Computed values

Si4 Ti1 W1 (space group No. 22), +1.6% biaxial strain in the (001) plane | RPBE | near-Fermi-level density of states (DOS, window half-width ≈ 0.2 eV): 0.320 states/eV per atom | E_strain: 5.893 meV per atom | mean in-plane stress (negative in compression): 4.237 GPa
Cu1 Ni1 (space group No. 187) | SevenNet-l3i5 (machine-learned potential) | cell volume per atom: 11 Å3/atom
Fe1 Sb1 V1 (space group No. 216) | GGA-PBEsol | bulk modulus B: 179 GPa
Cl1 N1 Pb2 (space group No. 166) | DFT-LDA | calculated bandgap: 0.0 eV
Ag1 Th2 (space group No. 140) | PET-OMat-S (machine-learned potential) | elastic constant C44: 23.70 GPa | polycrystalline Poisson's ratio ν (Hill average): 0.384 | longitudinal wave speed cL in a polycrystal: 2.907 km s⁻¹ | transverse acoustic velocity vT in polycrystalline form: 1.261 km s⁻¹ | Debye temperature from elastic constants: 139.2 K
C1 Ge7 (space group No. 156) | GGA-PBE | density: 5.142 g/cm³ | average nearest-neighbor distance: 2.309 Å | a: 3.891 Å | c lattice constant: 12.82 Å | C-site bond length averaged over the 4 nearest neighbours: 2.240 Å
Ru4Pt2NiAl7 (space group P4mm), at 4 GPa | r²SCAN | near-Fermi-level density of states (DOS, window half-width ≈ 0.4 eV): 0.408 states/eV per atom
B1 Co1 Pd1 (space group No. 46) | GGA-PBE | magnetic moment: 0.3 μB per atom
Al3 Ga2 N6 Sc1 (space group No. 8) | GGA-PBE | electron effective mass m*: 0.29 m_0
Al1 Ga2 N3 (space group No. 156), +2% biaxial strain in the (0001) plane | GW (G0W0@LDA) | calculated bandgap: 3.4 eV [measured: Al1 Ga2 N3 (alloy, P63mc): band gap = 4.09 eV (film, photoluminescence peak)]
K3 Nb2 O9 Ta1 (space group No. 8) | MACE-MPA-0 (machine-learned potential) | G_VRH: 37.71 GPa | VRH-averaged elastic modulus E: 100.8 GPa | polycrystalline Poisson's ratio ν (Hill average): 0.337 | longitudinal wave speed cL in a polycrystal: 5.457 km s⁻¹ | transverse acoustic velocity vT in polycrystalline form: 2.707 km s⁻¹ | Debye temperature from elastic constants: 379.8 K
N4 Si2 Zr1 (space group No. 6), -3.6% uniaxial strain along [010], other dimensions held | DFT-LDA (remark: doubtful: the k-points may have missed a band edge, or a crossing of bands) | electron effective mass m*: 1.04 m_0